{"formula": "RbSbF4", "sg": "Ama2", "xc": "hybrid DFT (HSE06)", "calculated least direct gap [eV]": 5.94}
{"formula": "RbPbF3", "sg": "R3c", "xc": "hybrid DFT (HSE06)", "calculated least direct gap [eV]": 5.65}
{"formula": "AgScS2", "sg": "I4_1/amd", "xc": "hybrid DFT (HSE06)", "calculated least direct gap [eV]": 2.50}
{"formula": "6H-GaP", "experimental value": "GaP (F-43m): smallest direct gap = 2.77 eV (298 K, spectroscopic ellipsometry), band gap = 2.24 eV (300 K), density = 4.13 g/cm³ (theoretical density)", "xc": "r2SCANh", "calculated least direct gap [eV]": 2.46, "calculated band gap with spin-orbit coupling [eV]": 2.24, "density [g/cm³]": 4.15, "energy above competing phases [meV/atom]": -482}
{"formula": "Pb2Al2O5", "sg": "Pbcn", "experimental value": "Pb2Al2O5 (cubic): density = 6650 kg/m³", "xc": "hybrid DFT (HSE06)", "calculated least direct gap [eV]": 4.30, "density [g/cm³]": 6.37, "energy above competing phases [meV/atom]": 39}
{"formula": "BeH2", "sg": "I-42d", "experimental value": "BeH2 (amorphous): density = 0.65 g/cm³ (298 K)", "xc": "hybrid DFT (HSE06)", "calculated least direct gap [eV]": 7.09, "density [g/cm³]": 0.75, "energy above competing phases [meV/atom]": -71}
{"formula": "3R-MoTe2", "sg": "R3m", "experimental value": "MoTe2 (P63/mmc): smallest direct gap = 1.03 eV (room-temperature photoluminescence)", "xc": "hybrid DFT (HSE06)", "calculated least direct gap [eV]": 1.48}
{"formula": "BaLaY3Si3O13", "sg": "P6_3", "xc": "hybrid DFT (HSE06)", "calculated least direct gap [eV]": 6.06, "calculated band gap with spin-orbit coupling [eV]": 6.07}
{"formula": "Ag3Ge5As6", "sg": "I-43m", "xc": "hybrid DFT (HSE06)", "calculated least direct gap [eV]": 0.97, "density [g/cm³]": 6.11, "energy above competing phases [meV/atom]": 10}
{"formula": "ordered In0.5Ga0.5Te", "sg": "P6_3mc", "xc": "DFT (r2SCAN)", "calculated least direct gap [eV]": 0.72}
{"formula": "Lu2MoO6", "sg": "P2/c", "xc": "hybrid DFT (HSE06)", "calculated least direct gap [eV]": 3.74}
{"formula": "Tm2O3", "sg": "Ia-3", "experimental value": "band gap = 5.4 eV", "xc": "hybrid DFT (HSE06)", "remark": "4f levels left out", "calculated least direct gap [eV]": 5.65}
{"formula": "Gd2O3", "sg": "P-1", "experimental value": "Gd2O3 (C2/m): optical gap = 5.1 eV (roughly, at an unstated temperature, by electron energy-loss spectroscopy, on a thinned polycrystal); Gd2O3 (Ia-3): band gap = 5.2 eV", "xc": "hybrid DFT (HSE06)", "calculated least direct gap [eV]": 5.47, "calculated band gap with spin-orbit coupling [eV]": 5.35}
{"formula": "Ag2CuAsSe2S2", "sg": "Pmn2_1", "xc": "hybrid DFT (HSE06)", "calculated least direct gap [eV]": 0.89}
{"formula": "HgGeO3", "sg": "R-3", "xc": "HSE06+D3", "calculated least direct gap [eV]": 1.87, "density [g/cm³]": 9.20, "energy above competing phases [meV/atom]": 53}
{"formula": "ZnGeAsP", "sg": "Cc", "xc": "r2SCANh", "calculated least direct gap [eV]": 1.77, "calculated band gap with spin-orbit coupling [eV]": 1.62, "density [g/cm³]": 4.81, "energy above competing phases [meV/atom]": 3}
{"formula": "Hf2TaO2N3", "sg": "Cmcm", "xc": "hybrid DFT (HSE06)", "calculated least direct gap [eV]": 3.02, "calculated band gap with spin-orbit coupling [eV]": 3.03}
{"formula": "NaZnSnAs", "sg": "P212121", "xc": "hybrid DFT (HSE06)", "calculated least direct gap [eV]": 0.81}
{"formula": "ThZnSbN", "sg": "P4/nmm", "xc": "hybrid DFT (HSE06)", "calculated least direct gap [eV]": 0.46}
{"formula": "LiOsAlH6", "sg": "R3", "xc": "hybrid DFT (HSE06)", "calculated least direct gap [eV]": 4.26, "density [g/cm³]": 4.53}
{"formula": "Sc2In8O11", "sg": "I4/m", "xc": "hybrid DFT (HSE06)", "calculated least direct gap [eV]": 2.46}
{"formula": "TmZr2Pt2AgSn3", "sg": "P3m1", "xc": "hybrid DFT (HSE06)", "remark": "4f levels left out", "calculated least direct gap [eV]": 1.55, "calculated band gap with spin-orbit coupling [eV]": 0.57}
{"formula": "MgTaVPt3Ge3", "sg": "Cm", "xc": "DFT (r2SCAN)", "calculated least direct gap [eV]": 1.03}
{"formula": "delafossite CuInO2", "xc": "hybrid DFT (HSE06)", "calculated least direct gap [eV]": 2.65, "calculated band gap with spin-orbit coupling [eV]": 1.70, "density [g/cm³]": 6.37, "energy above competing phases [meV/atom]": -9}
{"formula": "LiTaIrAl", "sg": "F-43m", "xc": "hybrid DFT (HSE06)", "calculated least direct gap [eV]": 2.06, "density [g/cm³]": 11.83, "energy above competing phases [meV/atom]": -157}
{"formula": "Mg2VO3", "sg": "Immm", "xc": "r2SCAN+U", "calculated least direct gap [eV]": 2.61}
{"formula": "PoS2", "sg": "P-3m1", "xc": "hybrid DFT (HSE06)", "calculated least direct gap [eV]": 1.13}
{"formula": "Mg2WMoN4", "sg": "P-6m2", "xc": "hybrid DFT (HSE06)", "calculated least direct gap [eV]": 2.29}
{"formula": "CdGeP2", "sg": "Pna21", "experimental value": "CdGeP2 (chalcopyrite, I-42d): band gap = 1.72 eV (300 K, direct, undoped)", "xc": "DFT (r2SCAN)", "calculated least direct gap [eV]": 1.39}
{"formula": "Tl2PdSe2", "sg": "Pbam", "xc": "hybrid DFT (HSE06)", "calculated least direct gap [eV]": 1.07, "density [g/cm³]": 8.44, "energy above competing phases [meV/atom]": 16}
{"formula": "orthorhombic PdS2", "sg": "Pbca", "xc": "hybrid DFT (HSE06)", "calculated least direct gap [eV]": 1.74}
{"formula": "OsTeSe", "sg": "P213", "xc": "hybrid DFT (HSE06)", "calculated least direct gap [eV]": 0.78}